As measured, SrSi2 (SrSi2 type, P4332) has a bulk modulus of 50.3 GPa. When β-strontium disilicide is calculated with PBE, the bulk modulus is 53 GPa.

When ZrN (Fm-3m) is measured, the bulk modulus is 216 GPa (single crystal, from measured single-crystal elastic constants). We ran PBEsol on rock salt zirconium mononitride and found that its bulk modulus is 270 GPa.

When As1 B2 N1 (P-4m2) is calculated with PBEsol, the bulk modulus is 206 GPa.

We ran MACE-MPA-0+D3(BJ) (machine-learned potential) on O4 Pb3 Zn1 (P4mm) and found that its bulk modulus is 36 GPa.

We ran SevenNet-l3i5 (machine-learned potential) on Cd3 Mg3 Mn2 O8 (Pmm2) (remark: not the ground state) and found that its bulk modulus is 137 GPa.

We ran SevenNet-l3i5 (machine-learned potential) on K1 La1 O6 Ti2 (Fm-3m) and found that its bulk modulus is 171 GPa.

We ran PBEsol on θ-Ga2Cu (P4/mmm) (on the lattice of Al2Cu) and found that its bulk modulus is 89 GPa.

When Ga1 N6 Sc5 (P-3m1) is calculated with r²SCAN, the bulk modulus is 216 GPa.

We ran GFN1-xTB (tight binding) on S3 Se1 Zr2 (P3m1) (remark: doubtful: it relaxed to a cell whose proportions differ from the given one's by over 8%) and found that its bulk modulus is 52 GPa.

We ran PBE on ScZnInO4 (R3m) and found that its bulk modulus is 142 GPa.

We ran MACE-MPA-0 (machine-learned potential) on PtCo3Si4 (Amm2) and found that its bulk modulus is 165 GPa.

When CrSi2 (P6222) is measured, the bulk modulus is 172 GPa (single crystal). We ran PET-OMat-S (machine-learned potential) on chromium disilicide (CrSi2) (I4/mmm) and found that its bulk modulus is 196 GPa.